SrCo2As2 (I4/mmm), +4.5% shear strain between [001] and [110] | PBEsol | avg. NN distance rNN: 2.464 Å | smallest first-neighbour distance of cobalt: 2.298 Å | maximum first-shell Co–neighbour separation r_max: 2.312 Å
Cd₃S₂Te (P3m1), -2% biaxial strain in the (0001) plane | CHGNet 0.3.0 (machine-learned potential) | lowest q = 0 optical phonon frequency ν_opt (minus sign if imaginary): 19.30 cm^-1
SnGe₃Si₂N₈ (Pm), +3.6% biaxial strain in the (001) plane | r2SCAN | a-axis lattice constant: 8.223 Å | b lattice parameter: 3.188 Å | cell length c: 7.951 Å | D_calc: 4.690 g/cm3 | ε⊥ (normal to the (001) plane): -3.127 %
Sn₄GeSi₇ (Cm), -2% uniaxial strain along [010] | r2SCAN | DOS within ~0.4 eV of EF: 0.130 states/eV per atom | strain energy: 3.244 meV atom⁻¹ | uniaxial stress σ (positive in tension): -1.891 GPa
CdMnSeTe (R3m), +1% uniaxial strain along [0001] | PBE+U (remark: not the ground state) | magnetic moment: 1.25 μB/atom
Sr₂FeBiO₆ (P4/mmm) | LDA+U | DOS within ~0.2 eV of EF: 0.087 states/eV per atom | spin polarization near the Fermi level: 40.67 % | largest atomic spin magnetic moment: 4.053 μB
ScNbSn4 (F222), +2% biaxial strain in the (010) plane | PET-OMat-S (machine-learned potential) | mean atomic volume: 23.1 Å^3/atom
MgZnSe2 (Cm) | MACE-MPA-0 (machine-learned potential) | lowest q = 0 optical phonon frequency ν_opt (minus sign if imaginary): 50.85 cm^-1
alpha-stannous pyrophosphate (P2₁/c), -1.5% biaxial strain in the (001) plane, other dimensions held | MACE-MPA-0 (machine-learned potential) | strain energy: 1.564 meV atom⁻¹ | ⟨σ∥⟩ (tension positive): -1.007 GPa
Zn₂InGaAl₂O₈ (Pm) | MACE-MPA-0 (machine-learned potential) | K0: 169 GPa
AlBNAs (P6̄m2) | PET-MAD-S 1.6+D3(BJ) (machine-learned potential) (remark: without LO-TO splitting) | highest Γ-point phonon frequency: 952 cm^-1
MgZn₂O₃ (Imm2), -1.6% biaxial strain in the (001) plane | PBEsol | maximum first-shell Mg–neighbour separation r_max: 1.964 Å
Ga₄Te₂SeS (P3m1) | PET-MAD-S 1.6+D3(BJ) (machine-learned potential) | mean atomic volume: 26.5 Å^3/atom
Ga₃NP₂ (P3m1) | PBE | lowest q = 0 optical phonon frequency ν_opt (minus sign if imaginary): 71.47 cm^-1
fluorite-type strontium fluoride | PBEsol | mean atomic volume: 16.0 Å^3/atom; vs expt.: volume = 15.54 Å³/atom (diffraction)
NaGaBr4 (Cmcm) | PBE+D3(BJ) | average electron effective mass: 0.54 m_e
La2MnAl8 (P4/mmm) | MACE-MPA-0 (machine-learned potential) | elastic stiffness constant C44: 59.11 GPa
MnFeTi₂O₆ (R3), at 1.5 GPa | r2SCAN | mean atomic volume: 10.4 Å^3/atom
Al₂AsSb (R3m), +0.8% biaxial strain in the (0001) plane | PBE (remark: without LO-TO splitting) | highest Γ-point phonon frequency: 343 cm^-1
ScAlN₂O₈ (C2) | PBE | calculated minimum direct band gap: 3.928 eV
tungsten ditelluride (WTe₂), 2D slab, +0.75% biaxial strain in its plane | PBE | calculated energy band gap: 0.00 eV
BaTiO3 (Amm2) | GW (G0W0@LDA) | calculated energy band gap: 3.79 eV; vs expt.: BaTiO3 (P4mm): band gap = 3.25 eV
Ba₂SrTi₃O₉ (P4/mmm), -4.5% uniaxial strain along [100], other dimensions held | r2SCAN (remark: doubtful) | hole effective mass (harmonic mean over directions): 1.189 m_e | strain energy: 30.89 meV atom⁻¹
YScTa2Ga4As4 (C222), +2% uniaxial strain along [100] | PW91 | DOS within ~0.4 eV of EF: 0.443 states/eV per atom
BaSrZr2O6 (Imm2), at 16 GPa | r2SCAN | calculated energy band gap: 4.27 eV
TaNb₇C₄N₄ (C2), +2.4% biaxial strain in the (001) plane | r2SCAN | a-axis lattice constant: 8.490 Å | b lattice parameter: 10.66 Å | cell length c: 5.745 Å | D_calc: 8.436 g/cm3 | avg. NN distance rNN: 2.218 Å | smallest first-neighbour distance of tantalum: 2.219 Å
MnFe₂PdB₂ (Cmm2), +1% biaxial strain in the (100) plane | PBEsol | a-axis lattice constant: 4.270 Å | b lattice parameter: 7.422 Å | cell length c: 7.263 Å | D_calc: 8.504 g/cm3 | avg. NN distance rNN: 2.173 Å | smallest first-neighbour distance of iron: 2.102 Å
CsCl-type CoGa | MACE-MPA-0 (machine-learned potential) | mean atomic volume: 12.0 Å^3/atom; vs expt.: volume = 11.92 Å³/atom (diffraction)
thallium phosphide (TlP), 2D slab | PBEsol | work function Φ: 5.34 eV
YLuAl2O6 (R3) | r2SCAN | mean atomic volume: 11.2 Å^3/atom
WZ indium phosphide | GFN1-xTB (tight binding) | mean atomic volume: 26.7 Å^3/atom; vs expt.: InP (F-43m): volume = 25.27 Å³/atom (diffraction)
CuPt₂FeO₄ (C2/m), +1.5% biaxial strain in the (010) plane | PBE | magnetic moment: 0.15 μB/atom